Computed values

Crystal, Symmetry, Case, Method, Remark, Result, experimental value
PdSe2, P2_1/c, pressure: 1 GPa, DFT (PBEsol), doubtful: the cell's symmetry or starting geometry may have kept it from a lower structure, lowest optical-branch frequency at the BZ center (negative for an imaginary mode) 50.19 cm-1, -
Nb2Ti, P6_3/mmc, -, MS-PBEl, -, D(E) averaged from about 0.4 eV below to about 0.4 eV above EF 1.165 states/eV per atom, -
SiZn, P2_1/m, -, DFT-LDA, doubtful: it includes the strain energy of another functional's geometry, formation energy per atom 0.22 eV atom⁻¹, -
BaLiSb, P-6m2, -, DFT (PBEsol), doubtful, static dielectric constant ε0 22.0, -
Mg3Se4Zn, Amm2, -, DFT-LDA, -, mh* (harmonic average over directions) 0.655 mₑ; enthalpy of mixing ΔH_mix from the P42/mnm end members MgSe and ZnSe 16.34 meV atom⁻¹, -
CuGeIn, F-43m, -, DFT (PBEsol), -, formation energy per atom 0.23 eV atom⁻¹, -
AgNi2Ta, P4/mmm, -, vdW-DF2, without LO-TO splitting, highest Γ-point phonon frequency 187 cm-1, -
O6PbSrTe, P312, strained +1.5% in shear between [0001] and [11-20], r2SCAN meta-GGA, -, static dielectric constant ε0 10.2, -
Lu2O2Te, P-3m1, -, DFT (PBEsol), without LO-TO splitting, highest Γ-point phonon frequency 465 cm-1, -
Ti, P6/mmm, -0.75% uniaxial deformation along [0001], DFT (PBEsol), -, mean atomic volume 16.4 Å³/atom, unstrained Ti (P63/mmc): volume = 17.64 Å³/atom (diffraction)
Co2Ge2LaSi4Y, Amm2, -, HSE06 hybrid DFT, -, lowest optical-branch frequency at the BZ center (negative for an imaginary mode) 101.0 cm-1, -
Co3Ni2Pd, P-6m2, "-1.5% biaxial strain in (11-20), no Poisson relaxation", HSE06 hybrid DFT, "doubtful: the run may have ended in a false, metastable or unconverged electronic or spin state", "D(E) averaged from about 0.2 eV below to about 0.2 eV above EF 0.340 states/eV per atom; spin polarization around the Fermi energy -34.49 %; maximum local spin moment 2.222 Bohr magnetons; strain energy -102.1 meV atom⁻¹; average in-plane normal stress (+ tensile, − compressive) -6.425 GPa", -